| crystal | space group | system | functional | remark | result | lab value |
|---|---|---|---|---|---|---|
| CuInTe2 | I-42d | ε = -3% along [100], all other strain components zero | HISS | - | calculated band gap Eg 1.49 eV | unstrained CuInTe2 (I-42d): band gap 1.0 eV |
| NiPt3Al | Cm | - | PET-OMat-S (machine-learned potential) | - | highest Gamma-point phonon wavenumber of the calculated cell 297.5 cm-1; enthalpy of mixing ΔH_mix from the I4/m end members Ni4Al and Pt4Al -54.46 meV per atom | - |
| CsLi2F3 | I4/mmm | - | PET-MAD-S 1.6 (machine-learned potential) | - | V/N 13.4 A^3/atom | - |
| B2Al4P5As | P3m1 | +1.5% biaxial strain in the (0001) plane | GGA-PBEsol | - | strain energy 4.576 meV per atom; ⟨σ∥⟩ (tension positive) 2.686 GPa | - |
| Y6Zn3AlGa2 | Immm | - | r²SCAN | - | V/N 22.8 A^3/atom | - |
| ZnCd2Se3 | P3m1 | -2% uniaxial strain along [0001] | Stillinger-Weber (force field) | without LO-TO splitting | highest Γ-point phonon frequency 318 cm-1 | - |
| CaCu2Si2N | I4/mmm | - | MACE-MPA-0 (machine-learned potential) | without LO-TO splitting | highest Γ-point phonon frequency 839 cm-1 | - |
| WOCl4 | I4 | (001) in-plane biaxial strain of +1%, no out-of-plane cell relaxation | r²SCAN+rVV10 | - | nearest-neighbor distance averaged over all atoms 2.106 Å; minimum distance from Cl to its nearest neighbors 2.293 Å; maximum distance from Cl to its first-shell neighbors 2.293 Å | - |
| LaScSbTe | R3m | - | GGA-PBEsol | - | ΔHf -1.27 eV atom⁻¹ | - |
| 3R-WS2 | R3m | +2.4% shear deformation between [11-20] and [1-100] | HSEsol | - | calculated band gap Eg 1.64 eV | unstrained WS2 (3R, R3m): optical gap 2.07 eV |
| Cu4Ni2Sn3Sb3 | R32 | (11-20)-plane biaxial strain: +3% | optB88-vdW | - | electronic DOS in a window of about ±0.4 eV centered on the Fermi energy 0.422 states/eV per atom | - |
| CdHg4Se3Te2 | Imm2 | - | GGA-PBEsol | - | V/N 31.0 A^3/atom | - |
| Ru2CoPtNi2Al6 | I4mm | - | r²SCAN | - | V/N 12.7 A^3/atom | - |
| LiZr3 | Cmcm | - | HSE | - | electronic DOS in a window of about ±0.2 eV centered on the Fermi energy 0.866 states/eV per atom | - |
| LaCo | R-3m | - | r²SCAN | - | V/N 25.7 A^3/atom | - |
| KBaTa2O6 | Fm-3m | - | GGA-PBEsol | - | calculated band gap Eg 0.00 eV | - |
| chalcopyrite CuInS2 | - | (001)-plane biaxial strain: -3% | r²SCAN | - | strain energy 9.229 meV per atom; ⟨σ∥⟩ (tension positive) -2.378 GPa | - |
| BaLu2O4 | Fd-3m | - | r²SCAN | - | theoretical density 7.810 g/cm3; nearest-neighbor distance averaged over all atoms 2.289 Å; lattice constant a 9.788 Å; mean distance between the lutetium site and the 6 closest atoms 2.257 Å | - |
| ZrSeTe | P63mc | - | optB88-vdW | - | V/N 29.5 A^3/atom | - |
| Sc3GaO | Pm-3m | - | r²SCAN+D3(BJ)-ATM | - | V/N 16.1 A^3/atom | - |
| ScZrMo4 | F-43m | - | GGA-PBEsol | without LO-TO splitting | highest Γ-point phonon frequency 327 cm-1 | - |
| Hg2Zn2SSe3 | R3m | - | MACE-MPA-0 (machine-learned potential) | - | VRH shear modulus G 16.47 GPa; E_Hill 44.32 GPa; elastic tensor component C11 71.14 GPa; elastic tensor component C12 32.82 GPa; elastic tensor component C13 32.81 GPa; elastic tensor component C33 93.70 GPa | - |
| BaSr3Ca2O6 | C2/m | - | vdW-DF-cx | doubtful: it includes the strain energy of another functional's geometry | enthalpy of mixing ΔH_mix from the P4/mmm end members SrCaO2 and BaSrO2 1.167 meV per atom | - |
| Ti3Ir2In3 | P-62m | - | GGA-PBEsol | without LO-TO splitting | highest Γ-point phonon frequency 271 cm-1 | - |
| Y4Zr4Pb3Sb | I4mm | - | PET-MAD-S 1.6 (machine-learned potential) | - | ΔHf -0.68 eV atom⁻¹ | - |
| PdAu3N | Pm-3m | - | SevenNet-l3i5 (machine-learned potential) | - | ΔHf 0.61 eV atom⁻¹ | - |
| VCo3Al2 | P4/mmm | ε = +2.4% along [001], all other strain components zero | LDA (VWN) | - | net magnetization 0.25 μ_B/atom | - |
| KIO3 | Pmn21 | - | r²SCAN | - | static dielectric constant ε0 10.5 | KIO3 (P1): static permittivity 16.9 (at 2 MHz) |
| Be2Zn3S2Se3 | R3m | - | PBE0 | - | calculated band gap Eg 3.72 eV | - |
| Li2SiF6 | P-31m | - | r²SCAN+rVV10 | doubtful | hole effective mass (harmonic mean over directions) 6.415 m_0 | - |
| Al2Te3 | Cc | pressurized to 1 GPa | r²SCAN | - | minimum optical phonon frequency ω_min at the Γ point (imaginary modes negative) 46.12 cm-1; one-third of the trace of the high-frequency dielectric tensor 7.312; orientationally averaged refractive index in the long-wavelength limit 2.704 | - |
| Mg2Y3Sc | P4/mmm | uniaxial [100] strain of +3% | optB88-vdW | - | electronic DOS in a window of about ±0.2 eV centered on the Fermi energy 1.613 states/eV per atom | - |